Simulation summary

According to rev-vdW-DF2, PtHfTe4 (space group C2/m, No. 12) has a formation energy of -0.47 eV per atom. According to HSE06, In2Nb3Hf (space group P1, No. 1) ((001) biaxial strain, ε = -1%) has a density of states within about 0.4 eV of the Fermi level of 0.531 states/eV per atom, an energy relative to the unstrained cell of 2.858 meV/atom and a mean in-plane stress, positive in tension of -2.289 GPa. According to LDA, PbO2 (space group I41/amd, No. 141) has a volume of 15.5 Å³ per atom. In the lab, PbO2 (P42/mnm) shows a volume of 13.87 Å³/atom (diffraction). At the HSE06 level, CBr2O4 (space group Pna21, No. 33) shows a calculated smallest direct gap of 3.465 eV and a hole mass (harmonic mean over directions) of 3.569 m_e. At the PET-OMat-S (machine-learned potential) level, AgNiCr2 (space group P4/mmm, No. 123) shows a formation energy of 0.47 eV per atom. At the r²SCAN level, K2SeCl2Br4 (space group I4/m, No. 87) shows an electron effective mass of 0.52 electron masses. At the PET-OMat-S (machine-learned potential) level, LaB6 (space group Pm-3m, No. 221) (lattice parameters set to CaB6 values) shows a bulk modulus of 173 GPa. Experimentally, unstrained LaB6 (Pm-3m) has a bulk modulus of 170 GPa (200 K, from elastic constants). At the SOGGA11 level, Ir2YGe2 (space group P4/nmm, No. 129) shows a density of states within about 0.2 eV of the Fermi level of 0.458 states/eV per atom. According to r²SCAN, Ni2CoAgIn2 (space group Amm2) has a formation energy of 0.10 eV per atom. At the HSE06 level, RbGeBiI6 (space group P312, No. 149) shows a formation energy of -0.79 eV per atom. At the r2SCAN+SOC level, defect pyrochlore SnPbO3 (at p = 2 GPa) shows a density of states within about 0.4 eV of the Fermi level of 0.583 states/eV per atom. At the r²SCAN level, Pd3Ir (space group Pm-3m, No. 221) shows a density of 14.43 g/cm³, a mean distance to the nearest neighbour of 2.751 Å, a lattice constant a of 3.890 Å and a mean distance from the Pd site to its 12 nearest neighbours of 2.751 Å. According to GGA-PBEsol, Hf6VCrMn8 (space group I4/mmm) (remark: doubtful) has a density of states within about 0.4 eV of the Fermi level of 1.015 states/eV per atom, a spin polarisation near the Fermi level of -30.12 %, a shear modulus (Hill average) of 68.35 GPa, a Young's modulus (Hill average) of 180.9 GPa, an elastic constant C11 of 253.3 GPa and an elastic constant C12 of 143.5 GPa. At the GGA-PBEsol level, MoCs4S4 (space group P-43m, No. 215) (lattice parameters set to Rb4MoS4 values) shows a magnetic moment of 0.22 μB per atom. According to r2SCAN+D3(BJ), NbMoSe4 (space group P-3m1) (-0.75% uniaxial strain along [11-20]) has a mean transverse strain of 0.149 %. According to PET-OMat-S (machine-learned potential), Al3CuPtIr (space group Pmm2, No. 25) has a lowest optical phonon at the zone centre (negative if imaginary) of -140.4 cm⁻¹. According to r²SCAN, post-aragonite BaCO3 (remark: doubtful) has a hole mass (harmonic mean over directions) of 2.173 m_e. At the PET-OMAD-S (machine-learned potential) level, Li3PSSe3 (space group Cm, No. 8) shows a lowest optical phonon at the zone centre (negative if imaginary) of 49.61 cm⁻¹. At the r²SCAN level, NaCs3O8 (space group C2/m, No. 12) shows a density of states within about 0.4 eV of the Fermi level of 1.277 states/eV per atom, a shear modulus (Hill average) of 6.06 GPa, a Young's modulus (Hill average) of 16.79 GPa, a Poisson's ratio (Hill average) of 0.386, a longitudinal speed of sound in a polycrystal of 2.944 km/s and a transverse speed of sound in a polycrystal of 1.267 km/s. According to HSE06, MgCd3S2Se2 (space group R3m) (+3% biaxial strain in the (0001) plane, other dimensions held) has a mean distance to the nearest neighbour of 2.788 Å, a shortest distance from Mg to its first shell of neighbours of 2.712 Å and a longest distance from Mg to its first shell of neighbours of 2.810 Å. At the GFN1-xTB (tight binding) level, β-Sn shows a volume of 22.3 Å³ per atom. In experiments on it, the volume is 27.05 Å³/atom (diffraction). At the HSE06 level, NiAg2Cu2Al5 (space group Cm) shows a density of states within about 0.2 eV of the Fermi level of 0.201 states/eV per atom. At the rigid-ion Morse (force field) level, Mg6GeO8 (space group Fm-3m, No. 225) ((001) biaxial strain, ε = -0.8%) shows a volume of 10.1 Å³ per atom. At the GGA-PBEsol level, Pb7Sn7Si2 (space group P3m1, No. 156) shows a density of states within about 0.4 eV of the Fermi level of 0.254 states/eV per atom.